Ce2InGe2 (P4/mbm): theory against experiment

### Volume
| source | value | notes |
|---|---|---|
| DFT (PBEsol) | 23.26 Å³/atom | calculated |
| MACE-MPA-0 (machine-learned potential) | 24.52 Å³/atom | calculated |
| DFT (r2SCAN) | 25.1 Å³/atom | calculated |
| expt. | 25.06 Å³/atom | diffraction |

### Lattice constant c
| source | value | notes |
|---|---|---|
| DFT (PBEsol) | 4.33 Å | calculated |
| expt. | 4.381 Å | diffraction |

### Lattice constant a
| source | value | notes |
|---|---|---|
| DFT (PBEsol) | 7.328 Å | calculated |
| expt. | 7.563 Å | diffraction |